{"formula": "Mg5Pb", "sg": "R32", "xc": "PW91", "cell volume per atom [Å³/atom]": 24}
{"formula": "Pb4SnSe5", "sg": "R-3m, No. 166", "xc": "GGA-PBE", "cell volume per atom [Å³/atom]": 30}
{"formula": "RhPtAl2", "sg": "P4/mmm, No. 123", "case": "(001) plane strained biaxially by -0.75%", "xc": "PW91", "cell volume per atom [Å³/atom]": 14}
{"formula": "α′-Ag3In", "case": "+3% strain applied along the [001] axis", "xc": "MACE-MPA-0 (machine-learned potential)", "cell volume per atom [Å³/atom]": 19, "lab value": "unstrained Ag3In (Pm-3m): volume 17.79 Å³/atom (diffraction)"}
{"formula": "W3MoSe7Te", "sg": "P3m1", "case": "+2% uniaxial strain along [1-100]", "xc": "rev-vdW-DF2", "cell volume per atom [Å³/atom]": 21}
{"formula": "YSc3Ga3N7", "sg": "R3m, No. 160", "xc": "GGA-PBEsol", "cell volume per atom [Å³/atom]": 11}
{"formula": "orthorhombic Sb2Se3", "sg": "Pnma", "case": "-2.25% biaxial strain in the (100) plane", "xc": "MACE-MPA-0+D3(BJ) (machine-learned potential)", "cell volume per atom [Å³/atom]": 27, "lab value": "unstrained Sb2Se3 (Pnma): volume 27.09 Å³/atom (diffraction)"}
{"formula": "Co2PtNi2", "sg": "R3m, No. 160", "case": "(0001) plane strained biaxially by +1.2%", "xc": "PET-OMat-S (machine-learned potential)", "cell volume per atom [Å³/atom]": 12}
{"formula": "Ag2GaAlO4", "sg": "C2/m, No. 12", "xc": "GGA-PBEsol", "cell volume per atom [Å³/atom]": 11}
{"formula": "zincblende CdTe", "sg": "F-43m, No. 216", "case": "+2.4% strain applied along the [111] axis", "xc": "r2SCAN meta-GGA", "cell volume per atom [Å³/atom]": 36, "lab value": "unstrained CdTe (F-43m): volume 34.01 Å³/atom (diffraction)"}
{"formula": "MgCd3Te4", "sg": "Pm", "xc": "GGA-PBEsol", "cell volume per atom [Å³/atom]": 34}
{"formula": "KLaSn2O6", "sg": "P4/mmm, No. 123", "xc": "r2SCAN meta-GGA", "cell volume per atom [Å³/atom]": 13}
{"formula": "Ag2Cu3NiSn2", "sg": "R3m, No. 160", "case": "pressurized to 3 GPa", "xc": "vdW-DF-cx", "cell volume per atom [Å³/atom]": 15}
{"formula": "CuInSn2O6", "sg": "Pmm2, No. 25", "case": "-1.2% strain applied along the [001] axis", "xc": "MACE-MPA-0 (machine-learned potential)", "cell volume per atom [Å³/atom]": 14}
{"formula": "ZrVMn", "sg": "Imma, No. 74", "case": "-0.75% strain applied along the [010] axis", "xc": "MACE-MPA-0 (machine-learned potential)", "cell volume per atom [Å³/atom]": 15}
{"formula": "BaSrHfNbO6", "sg": "F-43m, No. 216", "xc": "SevenNet-0 (machine-learned potential)", "cell volume per atom [Å³/atom]": 14}
{"formula": "Cd2ZnTe3", "sg": "P3m1, No. 156", "case": "(0001) plane strained biaxially by -1.2%", "xc": "GGA-PBEsol", "cell volume per atom [Å³/atom]": 32}
{"formula": "CdCrTe2", "sg": "R3m, No. 160", "xc": "GGA-PBEsol", "cell volume per atom [Å³/atom]": 31}
{"formula": "MoAg", "sg": "Cmmm, No. 65", "case": "(010) plane strained biaxially by +2.4%", "xc": "PW91", "remark": "doubtful: it relaxed to a cell whose proportions differ from the given one's by over 8%", "cell volume per atom [Å³/atom]": 17}
{"formula": "tetragonal BaTiO3", "sg": "P4mm", "xc": "vdW-DF-cx", "cell volume per atom [Å³/atom]": 13, "lab value": "volume 12.86 Å³/atom (diffraction)"}
{"formula": "InBPAs", "sg": "R3m, No. 160", "case": "pressurized to 7.5 GPa", "xc": "GGA-PBE", "cell volume per atom [Å³/atom]": 17}
{"formula": "ZrTiVSi3", "sg": "Amm2, No. 38", "xc": "PET-OMat-S (machine-learned potential)", "cell volume per atom [Å³/atom]": 16}
{"formula": "Hg", "sg": "R-3m, No. 166", "xc": "PET-MAD-S 1.6 (machine-learned potential)", "cell volume per atom [Å³/atom]": 27, "lab value": "Hg (P21/c): volume 45.13 Å³/atom (diffraction)"}
{"formula": "GaAlN2", "sg": "P3m1, No. 156", "case": "P3m1 configuration, 25% heteroatomic pairs", "xc": "SevenNet-0+D3(BJ) (machine-learned potential)", "cell volume per atom [Å³/atom]": 11}
{"formula": "Fe3Co2Ni", "sg": "Cmmm, No. 65", "xc": "GGA-PBE", "cell volume per atom [Å³/atom]": 12}
{"formula": "Sn4ZnO5", "sg": "R-3m", "xc": "SevenNet-0 (machine-learned potential)", "cell volume per atom [Å³/atom]": 15}
{"formula": "SrPbTi2O6", "sg": "P4mm, No. 99", "case": "pressurized to 5 GPa", "xc": "GGA-PBE", "cell volume per atom [Å³/atom]": 12}
{"formula": "Nb2O5", "sg": "Pmmn, No. 59", "case": "(001) plane strained biaxially by +1.2%", "xc": "SevenNet-l3i5 (machine-learned potential)", "cell volume per atom [Å³/atom]": 15, "lab value": "unstrained Nb2O5 (C2/c): volume 11.91 Å³/atom (diffraction)"}
{"formula": "WNbS4", "sg": "P21/m", "case": "at 6 GPa", "xc": "PBE+D3(BJ)", "cell volume per atom [Å³/atom]": 17}
{"formula": "FePtPdNi", "sg": "Pmmm, No. 47", "case": "(010) plane strained biaxially by -1.2%", "xc": "GGA-PBE", "cell volume per atom [Å³/atom]": 14}
{"formula": "La2PdCuSb4", "sg": "P-4m2, No. 115", "case": "(001) plane strained biaxially by -1.5%", "xc": "PET-MAD-S 1.6 (machine-learned potential)", "cell volume per atom [Å³/atom]": 25}
{"formula": "TiNiSi4", "sg": "F222, No. 22", "case": "pressurized to 20 GPa", "xc": "PET-MAD-S 1.6 (machine-learned potential)", "cell volume per atom [Å³/atom]": 12}